příbramite (CuSbSe2): theory against experiment

### Band gap
| source | value | notes |
|---|---|---|
| DSH | 1.29 eV | calculated |
| AM05 | 0.53 eV | calculated |
| DFT-PBEsol | 0.46 eV | calculated |
| DFT-HSE06 | 1.21 eV | calculated |
| PBEsol0 | 1.84 eV | calculated |
| PBE+D3(BJ) | 0.52 eV | calculated |
| PBEsol+D3(BJ) | 0.56 eV | calculated |
| HSEsol | 0.85 eV | calculated |
| DFT-PBE | 0.54 eV | calculated |
| optB86b-vdW | 0.21 eV | calculated |
| DFT-r2SCAN | 0.73 eV | calculated |
| an optimally tuned hybrid with spin-orbit coupling | 1.12 eV | calculated |
| B3LYP | 1.61 eV | calculated |
| vdW-DF2 | 0.57 eV | calculated |
| measured | 1.05 eV | optical gap, orthorhombic, single crystal, solvothermally grown |
| measured | 1.09 eV | approximate value |
| measured | 1.04 eV | optical gap, taken as an indirect gap, at an unstated temperature, by diffuse reflectance, on a powder |